DFT results

BiCa₄Te₂Br in I4/mmm, As replacing Bi, substituted fraction x = 1/5 by HSE06 -> a 6.308 Å, cell length c 12.89 Å, average nearest-neighbor distance at the 6-coordinate dopant site 2.983 Å, change in average atomic volume -1.188 %
ScSb₅Se₆Te₃, P replacing Te (site 3 of 3) in a sheet, substituted fraction x = 1/9 by r²SCAN -> a 4.055 Å, b lattice parameter 21.28 Å, separation of the outermost nuclei along the surface normal 7.065 Å, average nearest-neighbor distance at the 3-coordinate dopant site 2.597 Å, change in the in-plane area per atom -1.126 %
LiCu3TiTe4 in P-43m by r²SCAN -> a 6.087 Å; vs measured: a = 5.983 Å (single crystal, 293 K, single-crystal X-ray diffraction)
ZnRh₂B in P2₁/m by r²SCAN -> a 2.901 Å, b lattice parameter 5.675 Å, cell length c 5.923 Å